compound	space group	system	expt.	functional	result
Ga4 S1 Se2 Te1	P3m1, #156	Pb_{Ga} defect (site 2 of 4), 1/16 substitution	-	r²SCAN+D3(BJ)	lattice constant a 3.845 Å; lattice constant c 16.25 Å; mean distance from the doped site to its 4 nearest neighbours 2.713 Å; change in volume per atom 2.691 %
InAl5N6	P3m1	O substituting for N (site 2 of 6), 4.17% O	-	DFT-PBEsol	lattice constant a 3.174 Å; lattice constant c 15.55 Å; mean distance from the doped site to its 4 nearest neighbours 1.974 Å; change in volume per atom 0.582 %
Cd1 Hg1 S3 Zn1	P3m1, #156	ε_biaxial = +2%, strain plane (0001) in the ordered-cell basis	-	DFT-PBE	lattice constant a 4.170 Å; lattice constant c 9.941 Å
Ge3 Si1 Sn2	Cm, #8	-	-	DFT-PBEsol	lattice constant a 13.88 Å; lattice constant b 4.193 Å; lattice constant c 5.929 Å; density 5.140 g/cm³; mean distance to the nearest neighbour 2.495 Å; β of the conventional cell 115.2 °
ordered Mg₀.₅Zn₀.₅F₂	Cmmm, #65	In_{Zn} defect, 1/4 substitution	-	DFT-PBE	lattice constant a 6.851 Å; lattice constant b 6.833 Å; lattice constant c 3.186 Å; mean distance from the doped site to its 6 nearest neighbours 2.257 Å; change in volume per atom 5.589 %
Ge1 Si7 Ti2 V2	C2, #5	Cu_{Si} defect (next to 5 Si, 3 Ti and 2 V), x_Cu = 7.14%	-	DFT-PBE	lattice constant a 8.504 Å; lattice constant b 8.170 Å; lattice constant c 4.755 Å; mean distance from the doped site to its 10 nearest neighbours 2.616 Å; change in volume per atom 0.524 %
Mn1 P2 S6 Sn1	-	two-dimensional structure	-	DFT (LDA)	lattice constant a 6.199 Å; mean distance to the nearest neighbour 2.167 Å; height between the outermost atoms 3.279 Å; mean distance from S to its nearest neighbour 2.035 Å
Ga1 In3 Se3 Te1	P3m1, #156	-	-	PBE+D3(BJ)	lattice constant a 4.040 Å; lattice constant c 16.54 Å
Co1 Si1 Ti1	P6̄2m, #189	-	-	DFT-PBEsol	lattice constant a 5.954 Å; lattice constant c 3.682 Å; density 5.943 g/cm³; mean distance to the nearest neighbour 2.390 Å; shortest distance between two atoms 2.305 Å
TiOCl	Pmmn	-	a = 3.365 Å (short in-plane axis, on the paper's own axes), density 3.14 g/cm³ (298 K)	PBE+D3(BJ)	lattice constant a 3.232 Å; lattice constant b 3.994 Å; lattice constant c 7.424 Å; density 3.442 g/cm³; mean distance to the nearest neighbour 2.134 Å; mean spacing of the layers 7.424 Å
Al1 As1 B2 Sb2	P3m1, #156	Se_{Sb} defect (4-fold site), 1/8 substitution	-	DFT-PBEsol	lattice constant a 3.787 Å; lattice constant c 9.378 Å; mean distance from the doped site to its 4 nearest neighbours 2.239 Å; change in volume per atom -1.337 %
SnSi4C5	P3m1	N substituting for C (site 3 of 5), 1 in 15	-	DFT-PBE	lattice constant a 3.191 Å; lattice constant c 13.09 Å; mean distance from the doped site to its 4 nearest neighbours 1.958 Å; change in volume per atom -0.598 %
CdIn2O4	I41/amd	-	-	DFT-PBE	lattice constant a 6.599 Å; lattice constant c 9.330 Å
Al2 As2 Ga2 P1 Sb1	Fmm2, #42	-	-	DFT (r2SCAN)	lattice constant a 8.125 Å; lattice constant b 8.130 Å; lattice constant c 11.43 Å
N3 Ti2 Zr1	Immm, #71	-	-	DFT-PBEsol	lattice constant a 3.059 Å; lattice constant b 4.350 Å; lattice constant c 9.197 Å; density 6.214 g/cm³; mean distance to the nearest neighbour 2.120 Å; shortest distance between two atoms 2.092 Å
ordered Ge₀.₂₅Si₀.₇₅O₂	P2/m, #10	Hf_{Ge} defect, 1/4 substitution	-	DFT-PBE	lattice constant a 4.315 Å; lattice constant b 2.770 Å; lattice constant c 8.675 Å; mean distance from the doped site to its 6 nearest neighbours 2.019 Å; change in volume per atom 2.213 %
Hf1 O4 V1	Cmmm, #65	-	-	DFT-PBE	lattice constant a 6.574 Å; lattice constant b 6.659 Å; lattice constant c 3.121 Å; density 7.134 g/cm³; mean distance to the nearest neighbour 1.971 Å; shortest distance between two atoms 1.926 Å
Al1 B1 Sb2	R3m, #160	Hg_{Al} defect, 1/7 substitution	-	DFT-PBEsol	lattice constant a 3.974 Å; lattice constant c 20.59 Å; mean distance from the doped site to its 4 nearest neighbours 2.687 Å; change in volume per atom 0.058 %
As2 Cu4 Sr1	R3̄m, #166	-	a = 4.203, c = 23.452 Å (diffraction)	DFT (r2SCAN)	lattice constant a 4.161 Å; lattice constant c 23.61 Å
Al2 C2 Hf1 W3	P3m1, #156	-	-	DFT (LDA)	lattice constant a 3.035 Å; lattice constant c 13.56 Å
Pb2 S3 Sn1	P2₁/m, #11	-	-	DFT-PBE	lattice constant a 7.310 Å; lattice constant b 4.208 Å; lattice constant c 10.32 Å; density 6.583 g/cm³; mean distance to the nearest neighbour 2.890 Å; β of the conventional cell 90.18 °
Al1 Ga1 In1 Sb3	P3m1, #156	-	-	DFT-PBE	lattice constant a 4.499 Å; lattice constant c 11.03 Å; density 4.955 g/cm³; mean distance to the nearest neighbour 2.720 Å; shortest distance between two atoms 2.687 Å
smithsonite (zinc carbonate)	-	Au_{Zn} defect, 1/6 substitution	-	DFT-PBE	lattice constant a 4.744 Å; lattice constant c 15.63 Å; mean distance from the doped site to its 6 nearest neighbours 2.338 Å; change in volume per atom 4.528 %
TiMoS2Te2	P-6m2	Bi substituting for Mo, 25% Bi	-	rev-vdW-DF2	lattice constant a 3.499 Å; lattice constant c 13.02 Å; mean distance from the doped site to its 6 nearest neighbours 2.723 Å; change in volume per atom 7.129 %